Simulation summary

Q: What does rev-vdW-DF2 give for PtAg3 [Pm-3m]?
A: The volume per atom is 17.0 Å³ per atom.

Task: estimate the MACE-MPA-0 (machine-learned potential) result for Sc5NiSb3 [P63/mcm].
Answer: volume per atom 21.3 Å³ per atom

Q: What does DFT (PBE) give for tetragonal Li<sub>2</sub>CaSi [P4/mmm, tetragonal] (P4/mmm chemical order, 33% hetero-pairs)?
A: The volume per atom is 21.0 Å³ per atom.

Task: estimate the DFT (PBEsol) result for trigonal CaZn<sub>2</sub>PAs [P3m1, trigonal].
Answer: volume per atom 19.5 Å³ per atom

Measurements on EuTiO3 (Pm-3m) at ambient pressure find a volume of 11.91 Å³/atom (diffraction).
Task: estimate the DFT (PBEsol) result for cubic EuTiO<sub>3</sub> [Pm-3m, cubic] (external pressure of 12 GPa).
Answer: volume per atom 11.0 Å³ per atom

Q: What does DFT (PBEsol) give for tetragonal Sr<sub>2</sub>TiNbO<sub>6</sub> [P4/mmm, tetragonal]?
A: The volume per atom is 12.4 Å³ per atom.

Task: estimate the DFT (PBE) result for orthorhombic HfSi<sub>2</sub>O<sub>6</sub> [C222, orthorhombic].
Answer: volume per atom 17.2 Å³ per atom

Q: What does DFT (PBE) give for monoclinic InAl<sub>2</sub>GaPAs<sub>3</sub> [Pm, monoclinic] ((001) plane strained biaxially by +1%)?
A: The volume per atom is 24.7 Å³ per atom.

Task: estimate the PET-OMat-S (machine-learned potential) result for Sc4Ru2InAl [Pmmm].
Answer: volume per atom 18.9 Å³ per atom

In the lab, unstrained Ba2YNbO6 (Fm-3m) shows a volume of 14.99 Å³/atom (diffraction).
Q: What does DFT (PBEsol) give for double perovskite Ba<sub>2</sub>YNbO<sub>6</sub> ((111) plane strained biaxially by -1%)?
A: The volume per atom is 14.7 Å³ per atom.

Task: estimate the DFT (r2SCAN) result for rhombohedral Al<sub>2</sub>PAs [R3m, rhombohedral] ((0001) plane strained biaxially by +3%).
Answer: volume per atom 22.7 Å³ per atom

Task: estimate the DFT (PBE) result for hexagonal Y<sub>2</sub>Ni<sub>12</sub>As<sub>7</sub> [P-6, hexagonal] ((0001) plane strained biaxially by +2%).
Answer: volume per atom 14.2 Å³ per atom